First-principles data

According to MACE-MPA-0 (machine-learned potential), HfZrGeSiO8 (P2) (2 + 2 superlattice) has a bulk modulus B_0 of 217 GPa.

At the vdW-DF-cx level, InBN₂ (P3m1, no. 156) shows a volume of 10.5 Å3/atom.

According to SevenNet-0 (machine-learned potential), Sc2AlGaN4 (P4/mmm) (1 + 1 superlattice) has a G_H of 139.1 GPa, a VRH-averaged elastic modulus E of 344.1 GPa, a c11 of 434.1 GPa, a c12 of 127.5 GPa, a c13 of 115.2 GPa and a c33 of 382.2 GPa.

At the PBE level, CuPt-ordered GaAlAs₂ shows a theoretical density of 4.303 g/cc, a mean nearest-neighbor separation of 2.487 angstrom, a unit-cell parameter a of 4.068 angstrom, a lattice parameter c of 19.92 angstrom and a mean bond length at the As site for 4-fold coordination of 2.491 angstrom.

At the PBEsol level, InSn (P3m1, no. 156) (2 + 2 superlattice) shows a DOS within ~0.4 eV of E_F of 0.495 states/eV per atom.

At the PBE level, SnSi₂CGe₂ (Imm2, no. 44) shows a calculated energy gap of 0.00 eV.

According to PET-MAD-S 1.6+D3(BJ) (machine-learned potential), Ti₂PdPtGeSi (Pmm2, no. 25) (1 + 1 superlattice) has an elastic-constant Debye temperature T_D of 363.7 K.

According to PBEsol, hcp palladium (P6₃/mmc, no. 194) has a volume of 14.7 Å3/atom. When Pd (Fm-3m) is measured, the volume is 14.71 Å³/atom (diffraction).

According to MACE-MPA-0 (machine-learned potential), PdAuSn₈ (C222, no. 21) has a formation enthalpy of -0.16 eV per atom.

At the LDA level, B2 TaMo (1 + 1 superlattice) shows a DOS within ~0.4 eV of E_F of 0.634 states/eV per atom, a Drude plasma energy ħω_p averaged over directions of 8.236 eV and a direction-averaged ρλ of 6.619 10⁻¹⁶ Ω m².

According to r2SCAN, PdCuInBi (P3m1, no. 156) has a formation enthalpy of -0.17 eV per atom.

According to PBE, In₃AlP₄ (Amm2, no. 38) has a volume of 24.9 Å3/atom.